* HgZnSSe (space group No. 160): PET-MAD-S 1.6 (machine-learned potential) heat of formation -0.57 eV per atom
* InGaAl2SbAs3 (space group Pm, no. 6): DFT (PBEsol) mean atomic volume 25.6 Å³/atom
* Fe$_6$CuSn$_4$ (space group No. 166): PET-OMat-S (machine-learned potential) single-crystal elastic constant C44 11.08 GPa
* CaMg$_2$AsBi (space group No. 156): PET-OMAD-S (machine-learned potential) shear modulus (VRH average) 26.87 GPa, Young's modulus E in the Hill approximation 66.46 GPa, single-crystal elastic constant C11 80.08 GPa, single-crystal elastic constant C12 30.97 GPa, single-crystal elastic constant C13 24.35 GPa, single-crystal elastic constant C33 63.19 GPa
* InGa2BN4 (space group P3m1), at 12 GPa: rev-vdW-DF2 theoretical smallest valence-to-conduction band gap at the same k-point 1.089 eV
* CrMn$_2$ScN (space group No. 123): DFT (PBE) (remark: doubtful) heat of formation -0.26 eV per atom
* AlInMnNi (space group P4/mmm), +3% biaxial strain in the (001) plane: WC theoretical E$_g$ 0.00 eV
* Rb$_2$WCl$_6$ (space group No. 225): rSCAN D(E) averaged from about 0.2 eV below to about 0.2 eV above E$_F$ 1.232 states/eV per atom
* NiHfO$_3$ (space group No. 148): SevenNet-l3i5 (machine-learned potential) mean atomic volume 11.5 Å³/atom
* VAsF (space group No. 65): hybrid DFT (HSE06) (remark: not the ground state) theoretical E$_g$ 0.00 eV
* AgCuSe (space group No. 129), under uniaxial strain of +1.5% in the [110] direction: DFT (PBEsol) mean strain normal to the load axis -0.644 %
* AlVAs$_2$I$_2$ (space group No. 38): PBE+D3(BJ) total magnetic moment per atom 0.00 μB/atom
* TiVSi4 (space group Amm2), +1.2% biaxial strain in the (010) plane: DFT (PBEsol) longest Si bond length in the first coordination shell 3.151 Å, lattice strain Δd/d$_0$ of the (010) planes -0.908 %
* GaAlO$_3$ (space group No. 8), -2% (001) biaxial strain: DFT (PBE) longest O bond length in the first coordination shell 2.051 Å, lattice strain Δd/d$_0$ of the (001) planes 1.211 %
* GeS (space group No. 225): rVV10 unit cell dimension a 5.508 Å, ρ$_{calc}$ 4.161 g/cc, average nearest-neighbor distance 2.754 Å, minimum distance from Ge to any other atom 2.754 Å [expt.: GeS (amorphous): density = 3.31 g/cm³]
* theta-Ni$_2$Si: DFT (LDA) mean atomic volume 10.4 Å³/atom [expt.: volume = 10.51 Å³/atom (diffraction)]
* Nb$_3$W$_3$Al$_2$ (space group No. 25): DFT (PBEsol) heat of formation -0.14 eV per atom
* Mo$_2$Al$_2$CN$_3$ (space group No. 156): MACE-MPA-0 (machine-learned potential) mean atomic volume 9.8 Å³/atom
* HfZr$_2$TiN$_4$ (space group No. 74), Imma-ordered, unlike-pair fraction 46%: DFT (PBE) ρ$_{calc}$ 8.442 g/cc, average nearest-neighbor distance 2.230 Å, unit cell dimension a 6.365 Å, b-axis lattice constant 6.380 Å, lattice constant c 9.007 Å
* Cu$_3$AsSe$_4$ (space group No. 121), under uniaxial strain of +0.75% in the [001] direction: DFT (r2SCAN) theoretical E$_g$ 0.00 eV [expt.: unstrained Cu3AsSe4 (I-42m): band gap = 0.88 eV (298 K)]
* Na$_5$Sb$_5$P$_6$H$_2$ (space group No. 8): PBEsol+D3(BJ) (remark: doubtful: it includes the strain energy of another functional's geometry) heat of formation -0.03 eV per atom
* HfMo$_3$N$_4$ (space group No. 10): DFT (PBE) mean atomic volume 10.5 Å³/atom
* LiBiTiSnO$_6$ (space group No. 146), under uniaxial strain of +2.25% in the [11$\bar{2}$0] direction: DFT (PBEsol) (remark: doubtful) reciprocal of the direction-averaged inverse hole effective mass 2.668 m_0
* Sr$_2$HfTiO$_6$ (space group No. 38), -1.5% (001) biaxial strain: DFT (PBEsol) mean atomic volume 12.8 Å³/atom